DFT results

At the DFT (PBE) level, La5Ru2Tl (I4/mcm) shows a magnetization M of 0.00 μ_B/atom.
At the r2SCAN meta-GGA level, Li4CuCl5 (P4/nmm) shows a magnetization M of 0.00 μ_B/atom.
At the r2SCAN+rVV10 level, KCuHfTe3 (Cmcm) shows an enthalpy of formation of -0.90 eV/atom.
According to r2SCAN+U, Ca2VReO6 (P2_1/c) has a mean atomic volume of 11.4 Å3/atom.
At the r2SCAN meta-GGA level, CsSrMn2Sb4 (P4mm) shows a mean atomic volume of 31.9 Å3/atom.
At the r2SCAN meta-GGA level, Mo3S4 (Pbam) shows a mean atomic volume of 16.0 Å3/atom. As measured, Mo3S4 (R-3) has a volume of 18.99 Å³/atom (diffraction).
At the r2SCAN meta-GGA level, Mn2Ni4GaSn (P4/mmm) shows a magnetization M of 1.20 μ_B/atom.
At the r2SCAN meta-GGA level, Mn4Au (I4/mmm) shows a crystal density of 8.97 g/cc, an energy relative to competing phases of 28 meV atom⁻¹, a cohesive energy of 3.45 eV/atom and an electronic density of states at the Fermi level N(E_F) of 0.52 per eV per atom.